First-principles data

rhombohedral SnHfO₃ (space group R3m) / GGA-PBEsol / vt (polycrystal): 2.589 km/s / Debye characteristic temperature from elastic data: 356.2 K
SiSn (space group R-3m) / r²SCAN / cell length a: 4.254 Å / c: 41.66 Å / density ρ: 4.480 g cm⁻³ / average nearest-neighbour interatomic distance: 2.541 Å
SrAgBi (space group I41md) / r²SCAN / lowest q = 0 optical phonon frequency ν_opt (minus sign if imaginary): 26.90 cm^-1
orthorhombic Ta₂O₅ (space group Pmmn), +1.6% (100) biaxial strain / HSE / computed band gap: 4.1 eV; vs lab value: Ta2O5 (phase not stated): band gap 4.0 eV (n-type)
trigonal Pb₃Zn₃Se₅Te (space group P3m1) / B3PW91 / computed smallest direct gap: 2.078 eV
Sc3GaN4 (space group Pmmm) / PET-OMAD-S (machine-learned potential) / cell volume per atom: 11 Å^3/atom
tetragonal CdSb₂ (space group I4₁22) / MS2 / electronic density of states near the Fermi level (within about 0.2 eV): 0.070 states/eV per atom
cubic MgSe (space group F4̄3m), cell parameters taken from MgPo / GGA-PBEsol / mean high-frequency relative permittivity: 5.130 / n_avg (long-wavelength limit, mean over directions): 2.265 / extraordinary minus ordinary refractive index: 0.000; vs lab value: unstrained MgSe (phase not stated): refractive index 2.44 (at 589 nm); unstrained MgSe (rock-salt, Fm-3m): electronic permittivity 5.95
monoclinic Be₄S₃O (space group Cm) / GGA-PBEsol / mh* (harmonic average over directions): 0.569 m_e / maximum zone-centre vibrational frequency of the computational cell: 722.7 cm^-1
trigonal Ge₇Si₉ (space group P3m1) / PBEsol+SOC (remark: doubtful: it includes the strain energy of another functional's geometry) / ΔHf: 0.0 eV per atom
Ba2ZrFeO6 (space group Fm-3m) / HSE (remark: without LO-TO splitting) / ω_max(Γ): 725 cm^-1
rhombohedral Zr₂V₃Al (space group R3̄m) / RPA@r²SCAN / ΔHf: -0.1 eV per atom
rhombohedral MgAgCl₃ (space group R3̄) / GGA-PBEsol / lowest q = 0 optical phonon frequency ν_opt (minus sign if imaginary): 30.76 cm^-1 / mean high-frequency relative permittivity: 3.634 / n_avg (long-wavelength limit, mean over directions): 1.906 / extraordinary minus ordinary refractive index: -0.021
tetragonal W₂B (space group I4/mcm) / r²SCAN / cell volume per atom: 12 Å^3/atom; vs lab value: volume 12.26 Å³/atom (diffraction)
tetragonal Ni₃Si (space group I4/mmm) / HISS / computed band gap: 0.0 eV; vs lab value: Ni3Si (Pm-3m): band gap 0 eV (metallic, no gap)
monoclinic Ba₃Mg₂As₄ (space group C2/m), at 3 GPa / SOGGA / lowest q = 0 optical phonon frequency ν_opt (minus sign if imaginary): 63.74 cm^-1
Pt2PdAu3 (space group P-3m1) / PET-OMAD-S (machine-learned potential) / C44: 26.24 GPa / maximum zone-centre vibrational frequency of the computational cell: 191.9 cm^-1 / energy relative to the composition-weighted average of PtPd₂ and PtAu₂ in their P3̄m1 forms: -30.08 meV per atom / Voigt-Reuss-Hill Poisson ratio ν_VRH: 0.404 / aggregate compressional wave velocity VP: 3.723 km/s / vt (polycrystal): 1.494 km/s
orthorhombic InAl₅As₆ (space group C222) / GGA-PBEsol (remark: without LO-TO splitting) / ω_max(Γ): 375 cm^-1
monoclinic InGa₃As₄ (space group Pm) / PET-OMAD-S (machine-learned potential) / ΔHf: -0.3 eV per atom
monoclinic CaZnSi (space group C2/m) / r²SCAN / mean Si-site bond distance (CN = 4): 2.579 Å
tetragonal BaCrNiAs₂ (space group I4̄m2), at 8 GPa / HSE (remark: doubtful) / magnetization M: 0.4 μ_B/atom
monoclinic Na₂Sc₂S₃Te (space group C2), cell parameters taken from Na₂Al₂S₃Te / GGA-PBEsol / εs: 9
L12 VRh₃, ε = +1.5% along [111], all other strain components zero / r²SCAN / lowest q = 0 optical phonon frequency ν_opt (minus sign if imaginary): 98.60 cm^-1
tetragonal Al₂HfZn₃ (space group P4/mmm) / MS2 (remark: doubtful: it includes the strain energy of another functional's geometry) / ΔHf: -0.1 eV per atom
CoPd3 (space group Pm-3m) / r²SCAN / magnetization M: 0.8 μ_B/atom; vs lab value: CoPd3 (phase not stated): saturation moment per atom 0.84 μB
cubic Ti₆PdCd (space group Pm3̄) / HSE / cell volume per atom: 17 Å^3/atom
BaPdZnAl (space group R3m) / HSE / electronic density of states near the Fermi level (within about 0.2 eV): 0.544 states/eV per atom / mean magnitude of the group velocity on the Fermi surface: 5.915 10⁵ m/s / shear modulus (VRH average): 16.45 GPa / E_Hill: 44.39 GPa / C11: 118.5 GPa / C12: 44.22 GPa
rhombohedral HgZn₄SSe₄ (space group R3m), -0.5% (101̄0) biaxial strain / HSE / computed smallest direct gap: 1.200 eV / strain-induced change in total energy: 0.396 meV per atom / mean in-plane stress σ∥ (positive = tensile): -0.538 GPa
CsKIn2O2 (space group Cm), +3.6% shear strain between [001] and [010] / HSE / computed band gap: 1.2 eV
monoclinic Pt₂InF₈ (space group C2/m), +3% (010) biaxial strain / LDA / electronic density of states near the Fermi level (within about 0.4 eV): 0.241 states/eV per atom
monoclinic Y₃LuB₄ (space group Cm), +0.8% (001) biaxial strain / r²SCAN (remark: without LO-TO splitting) / ω_max(Γ): 909 cm^-1
Ga2InAsSb2 (space group Imm2), +1.5% uniaxial strain along [001] / PET-MAD-S 1.6 (machine-learned potential) / lowest q = 0 optical phonon frequency ν_opt (minus sign if imaginary): 50.41 cm^-1